AuAg2Sn4 (C2/m, #12) | PBEsol | mean atomic volume 23 Å3/atom
Sn4PbSiN2 (P2/m, #10) | WC | mean atomic volume 20 Å3/atom
ZrPd (P4/nmm, #129) | SCAN | mean atomic volume 19 Å3/atom
CdAl2O4 (Imma, #74), +4.5% (001) biaxial strain | r2SCAN+SOC | mean atomic volume 11 Å3/atom
Al3Te2Se2 (C2/m, #12), +0.75% (100) biaxial strain | r²SCAN | mean atomic volume 24 Å3/atom
MgLaAlO4 (Aem2, #39) | SevenNet-l3i5+D3(BJ) (machine-learned potential) | mean atomic volume 13 Å3/atom
Pb8S5SeTe2 (P2/m), +1.5% uniaxial strain along [001] | HSE06 | mean atomic volume 29 Å3/atom
Si2N2O (Cmc21) | TM | mean atomic volume 12 Å3/atom; vs measured: volume = 11.70 Å³/atom (diffraction)
Cu2GeTe3 (Immm, #71) | PBEsol | mean atomic volume 21 Å3/atom
RuSbP (Pmn21) | r²SCAN | mean atomic volume 18 Å3/atom
WTaCo8Al2 (P3m1, #156) | r²SCAN (remark: doubtful) | mean atomic volume 12 Å3/atom
In5GaP6 (P3m1, #156), +2% (0001) biaxial strain | GFN1-xTB (tight binding) | mean atomic volume 27 Å3/atom